formula  space group  case  method  remark  result  expt.
InAs2Se6  C2/c  (10-1) surface  r2SCAN+rVV10  -  surface formation energy 0.2 J/m²  -
K2Cd2Si2O7  #162  -  PBE0  -  V/N 13 Å³/atom  -
HgBeSe2  I-42d  (102) surface  r2SCAN+rVV10  -  surface formation energy 0.5 J/m²  -
La5Pd5Cu2  C2/m  -  DFT (r2SCAN)  -  formation energy per atom -0.7 eV per atom  -
Hg2CdTe3  Cc  temperature: 300  DFT-PBEsol  -  four-phonon scattering fraction for heat-carrying phonons at room temperature (BTE, PBEsol) 42.3 %; phonon mean free path at 50% cumulative lattice thermal conductivity at room temperature (BTE, PBEsol) 94.0 nm  -
Mg3HgTe4  #215  -  ensemble Monte Carlo (on r2SCAN's valleys corrected by HSE06)  -  (v_peak − vd(2E_peak))/v_peak for electrons 18 %; peak electron drift velocity 1.19 10⁷ cm/s; field strength at which the electron drift velocity rises to 90% of its maximum 33 kV/cm; μe along the field (Monte Carlo) 420 cm²/(V s); electron ⟨E⟩ at 100 kV/cm 0.470 eV; electron ⟨v⟩ over the first 50 nm travelled at F = 100 kV/cm 1.85 10⁷ cm/s  -
2H beta-GaSe  -  -  r2SCAN+rVV10  -  computed energy gap 1.4 eV  band gap = 2.0 eV
BaAu2SnS4  #20  -  r2SCAN+rVV10  with a line 83% as strong at 331 cm⁻¹  frequency of the most intense infrared-active mode 321 cm⁻¹  -
ScAs  Fm-3m  temperature: 300  Boltzmann equation in PET-MAD, on a structure that the potential relaxed and DFT didn't  -  fractional contribution of the wave-like channel to κph at room temperature from the BTE using a machine-learning potential (MLP) 0.00 %; four-phonon scattering rate normalized to the total rate for heat-carrying phonons at room temperature (BTE with MLP force constants) 23.0 %; MLIP-BTE mean free path Λ50 at 50% thermal conductivity accumulation at room temperature 33.6 nm; aa component of the lattice thermal conductivity tensor at room temperature (phonon Boltzmann equation, ML interatomic potential) 24.67 W/m-K; phononic thermal conductivity κph parallel to the crystallographic b axis at room temperature from the BTE with a machine learning potential (MLP) 24.67 W/m-K; κL along c at room temperature (MLIP-BTE) 24.67 W/m-K  -
Pt2PdSi  #63  -  linear response in r2SCAN  -  EPC constant λ calculated with r2SCAN 0.39  -
EuRu2As2  I4/mmm  -  DFT (r2SCAN)  -  computed energy gap 0.0 eV  -
LiBC  #194  -  hybrid DFT (HSE06)  -  magnetic moment per atom 0.0 μB/atom  -
CaCN2  #166  -  optB86b-vdW  -  formation energy per atom -1.0 eV per atom  formation enthalpy = -83.8 kcal/mol, or -0.908 eV/atom (298 K)
PdSnF6  #148  -  DFT (r2SCAN)  -  V/N 14 Å³/atom  -
Ni3Si4  #166  -  DFT (r2SCAN)  -  V/N 13 Å³/atom  -
Y3MnCo8  #166  -  DFT (r2SCAN)  -  maximum atomic magnetic moment μ_max 3.25 μ_B; net magnetization 0.90 T; absolute DOS spin polarization at EF 63 %; ferromagnetic stabilization energy relative to the lowest competing magnetic order 63 meV per magnetic atom  -
CdZnGe2P4  #18  -  hybrid DFT (HSE06)  -  computed energy gap 2.0 eV  -
Sc3MoN4  P-1  temperature: 300, grain: 20  Boltzmann equation in r2SCAN  -  average relative linewidth ⟨Γ/ω⟩ at room temperature from the r2SCAN phonon Boltzmann equation 0.70 %  -
ZnSb2O4  P42/mbc  -  hybrid DFT (HSE06)  -  computed smallest direct gap 3.75 eV; density 5.60 g/cm3; decomposition energy (negative if stable) 6 meV atom⁻¹  -
Li2PbGeS4  #121  -  r2SCAN+rVV10  -  formation energy per atom -1.0 eV per atom  -
BaSm2CoO5  #71  -  r2SCAN+U  4f moments left out  magnetic moment per atom 0.0 μB/atom  -
AgZn2GaS4  I-42m  -  DFT (r2SCAN)  -  density 4.42 g/cm3; decomposition energy (negative if stable) 10 meV atom⁻¹; cohesive energy per atom 3.34 eV per atom  -
SrPd3O6  Cmmm  -  hybrid DFT (HSE06)  -  computed smallest direct gap 1.08 eV  -
Ba5O4  #87  -  DFT (r2SCAN)  -  magnetic moment per atom 0.0 μB/atom  -
NiTiTeO6  #149  temperature: 300  r2SCAN+U  without scattering by spins  lattice thermal conductivity along the most conductive direction at room temperature (BTE, r2SCAN+U) 7.88 W/m-K; average κL at room temperature without isotope scattering (r2SCAN+U, phonon BTE) 7.68 W/m-K; BTE-calculated LTC along the a axis at room temperature using r2SCAN+U 7.88 W/m-K; r2SCAN+U phonon thermal conductivity in the b direction at room temperature from the Boltzmann transport equation 7.88 W/m-K; lattice thermal conductivity along the c axis at room temperature (BTE, r2SCAN+U) 6.94 W/m-K  -
MgHgCd2S4  Pmn21  -  r2SCAN+rVV10  -  formation energy per atom -0.9 eV per atom  -
MgSc2O4  Fd-3m  -  DFT (r2SCAN)  -  BTE-calculated LTC along the a axis at 600 K using r2SCAN 10.25 W/m-K; b-axis κl at T = 600 K obtained by solving the BTE with the r²SCAN functional 10.25 W/m-K; lattice thermal conductivity along the c axis at 600 K (BTE, r2SCAN) 10.25 W/m-K; r2SCAN BTE mean free path Λ50 at 50% thermal conductivity accumulation at 600 K 46.0 nm; direction-averaged phonon thermal conductivity of the isotopically pure crystal at 600 K from the Boltzmann transport equation with r2SCAN 10.33 W/m-K; proportion of heat-carrying phonon scattering due to four-phonon interactions in an r2SCAN BTE calculation at 600 K 6.9 %  -
ZnGa2GeN4  #121  -  hybrid DFT (HSE06)  -  computed smallest direct gap 2.99 eV  ZnGa2GeN4 (alloy, P63mc): band gap = 3.02 eV
Er3Pd8Sb4  Fm-3m  -  DFT (r2SCAN)  -  density 10.79 g/cm3; decomposition energy (negative if stable) 38 meV atom⁻¹; DOS(EF) 0.56 per eV per atom  -
(211)-oriented BaPd2O4 surface  #88  -  DFT (r2SCAN)  -  surface formation energy 1.0 J/m²  -
Mg3SeS2  #9  -  a fit to the RPA's screening (on r2SCAN's bands)  -  inverse screening radius 1.17 Å⁻¹  -
AcOBr  #129  -  DFT (r2SCAN)  -  BTE-calculated LTC along the a axis at room temperature using r2SCAN 6.66 W/m-K; b-axis κl at room temperature obtained by solving the BTE with the r²SCAN functional 6.66 W/m-K; lattice thermal conductivity along the c axis at room temperature (BTE, r2SCAN) 1.54 W/m-K; r2SCAN BTE mean free path Λ50 at 50% thermal conductivity accumulation at room temperature 18.5 nm; direction-averaged phonon thermal conductivity of the isotopically pure crystal at room temperature from the Boltzmann transport equation with r2SCAN 4.99 W/m-K; r2SCAN four-phonon scattering fraction for heat-carrying modes at room temperature 12.4 %  -